{"formula": "ZnO", "sg": "F-43m", "case": "+1.5% biaxial strain in the (111) plane", "xc": "PET-OMAD-S (machine-learned potential)", "V/N [A^3/atom]": 12.0, "measured": "unstrained ZnO (P63mc): volume = 11.90 Å³/atom (293 K, diffraction)"}
{"formula": "Mg3ZnSe4", "sg": "P-43m", "xc": "PBEsol", "total (electronic + ionic) dielectric constant": 8.0}
{"formula": "Bi2O2Se", "sg": "I4/mmm", "case": "+1.5% biaxial strain in the (001) plane", "xc": "PBEsol", "E(ε) − E(0) [meV per atom]": 4.794, "average of the two in-plane principal stresses (tension taken as positive) [GPa]": 2.912}
{"formula": "CdZnSe2", "sg": "P-4m2", "xc": "PBEsol", "a-axis lattice constant [Å]": 4.125, "length of lattice vector c [Å]": 5.919, "crystal density [g/cm³]": 5.536, "avg. NN distance r_NN [Å]": 2.500, "shortest Zn–neighbor distance in the first coordination shell [Å]": 2.460, "largest Zn–ligand distance in the first coordination shell [Å]": 2.460}
{"formula": "CuZn", "sg": "Pm-3m", "case": "on the lattice of AuZn", "xc": "PBEsol", "avg. NN distance r_NN [Å]": 2.709, "average nearest-neighbor distance at the 8-coordinate Cu site [Å]": 2.709}
{"formula": "TaNbCN", "sg": "P3m1", "xc": "r2SCAN", "computed energy gap [eV]": 0.00}
{"formula": "Mo3Ag", "sg": "Pm-3m", "xc": "r2SCAN", "remark": "without LO-TO splitting", "highest-frequency Γ mode without LO–TO splitting [1/cm]": 237}
{"formula": "Si2N2O", "sg": "Cmc2_1", "case": "+3% uniaxial strain along [010]", "xc": "PBE0@PBE", "computed minimum direct band gap [eV]": 7.178}
{"formula": "SnGeO4", "sg": "I-4m2", "case": "-3% biaxial strain in the (100) plane", "xc": "PBEsol", "V/N [A^3/atom]": 11.7}
{"formula": "α-MgH2", "case": "-1% uniaxial strain along [110]", "xc": "PBEsol", "a-axis lattice constant [Å]": 4.449, "length of lattice vector c [Å]": 3.015, "crystal density [g/cm³]": 1.465, "avg. NN distance r_NN [Å]": 1.917, "shortest Mg–neighbor distance in the first coordination shell [Å]": 1.909, "largest Mg–ligand distance in the first coordination shell [Å]": 1.950, "measured": "unstrained MgH2 (tetragonal, P42/mnm): a = 4.517, c = 3.02 Å, density = 1.45 g/cm³ (298 K)"}
{"formula": "In2AlN3", "sg": "P3m1", "case": "on the lattice of Ga2AlN3", "xc": "AM05", "harmonic average of the effective mass of holes over crystal directions [mₑ]": 0.374}
{"formula": "KNaTe", "sg": "P4/nmm", "xc": "PET-OMat-S (machine-learned potential)", "V/N [A^3/atom]": 35.9, "measured": "KNaTe (Pnma): volume = 33.78 Å³/atom (diffraction)"}
{"formula": "SnSi5", "sg": "I-4m2", "case": "+3% biaxial strain in the (001) plane", "xc": "LDA", "V/N [A^3/atom]": 22.6}
{"formula": "ZrTaC2", "sg": "P-6m2", "xc": "r2SCAN", "electrical resistivity at 300 K [micro-ohm cm]": 60.3}
{"formula": "epsilon-ZrH2", "xc": "LDA", "resistivity–mean free path product in the basal plane [10⁻¹⁶ Ω m²]": 19.85, "ρ_0λ along c [10⁻¹⁶ Ω m²]": 17.88}
{"formula": "SrB6", "sg": "Pm-3m", "xc": "PBEsol", "incompressibility [GPa]": 152}
{"formula": "V2TlS2", "sg": "I4/mmm", "xc": "PBEsol", "remark": "doubtful", "mean density of states in a window of roughly ±0.2 eV centred on E_F [states/eV per atom]": 0.189}
{"formula": "ZrTa2C3", "sg": "I4/mmm", "xc": "PBEsol", "phonon-limited basal-plane resistivity at 300 K [micro-ohm cm]": 21.05, "c-axis resistivity due to electron-phonon scattering at 300 K [micro-ohm cm]": 15.95, "electron-phonon coupling strength λ": 0.687, "electronic mean free path ℓ at 300 K [nm]": 5.024}
{"formula": "hexagonal Na3Sb", "case": "-1% biaxial strain in the (0001) plane", "xc": "rSCAN", "electron effective mass [mₑ]": 0.11}
{"formula": "BNO4", "sg": "I-4", "xc": "PBEsol", "V/N [A^3/atom]": 8.0}
{"formula": "Pb4TeS3", "sg": "Pm-3m", "xc": "PBE", "V/N [A^3/atom]": 29.9}
{"formula": "NbWMo2", "sg": "Fm-3m", "xc": "PBEsol", "V/N [A^3/atom]": 15.9}
{"formula": "Ti2Li", "sg": "I4/mmm", "xc": "r2SCAN", "mean density of states in a window of roughly ±0.2 eV centred on E_F [states/eV per atom]": 0.648, "average electron speed at the Fermi level [10⁵ m/s]": 3.266, "isotropically averaged Drude plasma energy [eV]": 3.447, "ħω_p,ab [eV]": 3.278, "Drude plasma frequency for light polarized along c [eV]": 3.761, "ρ × λ (directional average) [10⁻¹⁶ Ω m²]": 16.64}
{"formula": "ZrAl2", "sg": "P6/mmm", "xc": "PBEsol", "elastic modulus C33 [GPa]": 178.7, "elastic modulus C44 [GPa]": 85.80, "VRH Poisson's ratio": 0.240, "v_L (polycrystal) [km s⁻¹]": 6.778, "shear sound speed (polycrystalline) [km s⁻¹]": 3.965, "θ_D from the mean sound velocity [K]": 502.1}